Rb2SiF2Cl4 (C2/m) / AM05 / volume: 24.5 Å³/atom
In<sub>2</sub>ScAsS<sub>3</sub> (Cm, no. 8) / r²SCAN / volume: 28.7 Å³/atom
zircon-type LuPO4 (I41/amd) / r2SCAN+rVV10 / volume: 11.4 Å³/atom; vs lab value: volume = 11.45 Å³/atom (diffraction)
Cd2SeTe (P-4m2) / LDA / volume: 29.7 Å³/atom
Ta<sub>2</sub>ZnAl (I4/mmm, no. 139) / r²SCAN / volume: 16.2 Å³/atom
MgRhCu2 (I-4m2) / PBEsol / volume: 13.1 Å³/atom
full-Heusler NbFe2Al (Fm-3m), +1% biaxial strain in the (110) plane / vdW-DF / volume: 13.6 Å³/atom
Pb2CdS2Te (Cm) / MACE-MPA-0 (machine-learned potential) / volume: 27.6 Å³/atom
CaLa<sub>2</sub>InN (P4/mmm, no. 123) / HISS / volume: 26.1 Å³/atom
YLaPdCu (F-43m) / r2SCAN+D3(BJ)-ATM / volume: 22.6 Å³/atom
ScZrRuRh (F-43m, no. 216) / MS-B86bl / volume: 17.0 Å³/atom
Cd2Mg3S2Te3 (R3m), -1% biaxial strain in the (0001) plane / rSCAN / volume: 29.6 Å³/atom
TiPdZn<sub>2</sub> (Pmmn, no. 59) / PBEsol / volume: 14.2 Å³/atom
Ga<sub>3</sub>Al<sub>3</sub>P<sub>2</sub>Sb<sub>4</sub> (P3m1, no. 156), +1.5% axial strain in the [11-20] direction / GAM / volume: 27.7 Å³/atom
BeZnSe<sub>2</sub> (P-4m2, no. 115) / PBEsol / volume: 19.6 Å³/atom
PtPdNi<sub>2</sub>Si<sub>2</sub> (P3m1, no. 156) / r²SCAN / volume: 13.4 Å³/atom